Calculated properties

When orthorhombic ZnPtZr2 (Amm2) is calculated with r2SCAN meta-GGA, the real dielectric function ε_1(633 nm) is -4.9 and the dielectric loss factor ε″ at 633 nm wavelength is 22. We ran HSE06 hybrid DFT on monoclinic SnCeCsSe3 (P2_1/m) and found that its computed E_gap is 1.58 eV. When tetragonal Zn4Rh5Ta (P4/mmm) is calculated with r2SCAN meta-GGA, the density of states at the Fermi level with spin-orbit coupling is 0.39 per eV per atom and the cohesive energy with SOC is 4.48 eV atom⁻¹. We ran r2SCAN meta-GGA on K3AcPu2O9 (P3m1) and found that its N_v at 300 K is 1.2e+21 cm⁻³, its splitting between the top valence band and the next same-spin band is 0.01 eV and its E_VBM − E_VBM(opposite spin) is 0.99 eV. We ran r2SCAN meta-GGA on monoclinic PtBiCa2O6 (P2_1/c) and found that its shear elastic modulus is 55.8 GPa, its E is 148 GPa, its Poisson's coefficient ν is 0.33, its density is 7.39 g/cm^3, its bulk modulus −V(∂P/∂V) is 140 GPa and its universal elastic anisotropy index is 0.52. We ran r2SCAN+rVV10 on monoclinic AgLa4Se2S (P2/m) and found that its formation energy from the elements is -1.75 eV atom⁻¹. When La6AuZn5 (Immm) is calculated with r2SCAN meta-GGA, the bandwidth of hyperbolic dispersion is 0.00 eV and the mean interband ε″ (800–2500 nm) is 33. We ran r2SCAN+U on Na2MnP2O7 (P-1) and found that its hole effective mass at 9° from the b axis is 34 m0. When tetragonal Rh5Hf4Mg (P4/mmm) is calculated with r2SCAN meta-GGA, the average Bader volume of Mg is 5.6 Å^3, the average Bader volume of Hf is 13.1 Å^3 and the average Bader volume of Rh is 22.1 Å^3. When orthorhombic MnSiN2 (Pna2_1) is calculated with r2SCAN meta-GGA, the number of electrons in occupied 3d states per Mn atom is 5.3, the occupied Mn 3d band center relative to the valence band maximum is -2.46 eV, the number of electrons in occupied 3p states per Si atom is 1.1, the occupied Si 3p band center relative to the valence band maximum is -6.06 eV, the number of electrons in occupied 2p states per N atom is 4.6 and the occupied N 2p band center relative to the valence band maximum is -4.52 eV. When Dy2Sn2O7 (Fd-3m) is calculated with r2SCAN meta-GGA, the electric field gradient V_zz at Sn is 9.77 ×10²¹ V/m² and the Sn quadrupolar asymmetry parameter η_Q is 0.00. When trigonal OsNiBa2O6 (P-3m1) is calculated with r2SCAN+U, the ε_2^inter(0.5 eV) is 3.1, the ε_2^inter(0.75 eV) is 0.09, the ε_2^inter(1 eV) is 0.69, the ε_2^inter(1.25 eV) is 0.80, the ε_2^inter(1.5 eV) is 0.68 and the ε_2^inter(2 eV) is 0.77. When tetragonal SnNi4Sr2Sb3 (P-4m2) is calculated with r2SCAN meta-GGA, the ε_2^inter(3 eV) is 7.4 and the ε_2^inter(5 eV) is 6.8. We ran r2SCAN+rVV10 on C4H4BrN2NaO3 (C2/c) and found that its electric field gradient V_zz at Br is -6.44 ×10²¹ V/m², its Br quadrupolar asymmetry parameter η_Q is 0.63, its Br quadrupolar coupling magnitude is 48.1 MHz and its maximum bromine nuclear quadrupole resonance (NQR) frequency is 25.6 MHz. We ran GW (G0W0@r2SCAN) on monoclinic Ga2Cu2TeS3 (C2) and found that its quasi-particle pole strength at the valence band top is 0.72 and its spectral weight of the quasiparticle peak at the CBM is 0.78. We ran HSE06 hybrid DFT on triclinic V3NiO8 (P1) and found that its computed E_gap is 2.05 eV. When rhombohedral Sr2TlAtO6 (R3) is calculated with r2SCAN meta-GGA, the conduction-band effective mass is 0.39 m0. When MnCu5Ga2 (P4/mmm) is calculated with r2SCAN meta-GGA, the electric field gradient V_zz at Mn is -0.50 ×10²¹ V/m², the Mn quadrupolar asymmetry parameter η_Q is 0.00, the Mn quadrupolar coupling magnitude is 3.97 MHz and the maximum manganese nuclear quadrupole resonance (NQR) frequency is 1.19 MHz. When rhombohedral WMn3O6 (R-3) is calculated with r2SCAN+U, the number of electrons in occupied 3d states per Mn atom is 5.2, the occupied Mn 3d band center relative to the valence band maximum is -2.49 eV, the number of electrons in occupied 5d states per W atom is 3.0, the occupied W 5d band center relative to the valence band maximum is -5.77 eV, the number of electrons in occupied 2p states per O atom is 5.1 and the occupied O 2p band center relative to the valence band maximum is -3.90 eV. When tetragonal V4PdS8 (I-4m2) is calculated with HSE06 hybrid DFT, the computed E_gap is 0.00 eV. We ran HSE06 hybrid DFT on rhombohedral B6As (R-3m) and found that its computed minimum direct energy gap is 3.55 eV and its computed E_g^SOC is 3.40 eV. As measured, it has a band gap of 3.47 eV (0 K, photoluminescence at 8-294 K). As measured, B6As (R-3m) has a smallest direct gap of 3.46 eV (film, room-temperature spectroscopic ellipsometry). When tetragonal Cu2LuLaO2S2 (P4mm) is calculated with r2SCAN meta-GGA, the splitting of the top two valence bands is 0.00 eV. When cubic Zn11Ni2 (I-43m) is calculated with r2SCAN meta-GGA, the real dielectric function ε_1(633 nm) is -8.4 and the dielectric loss factor ε″ at 633 nm wavelength is 43. When tetragonal Zn5Au2Mn (I4/mmm) is calculated with r2SCAN meta-GGA, the Mn-projected spin moment magnitude from a calculation with spin-orbit coupling is 3.56 Bohr magnetons.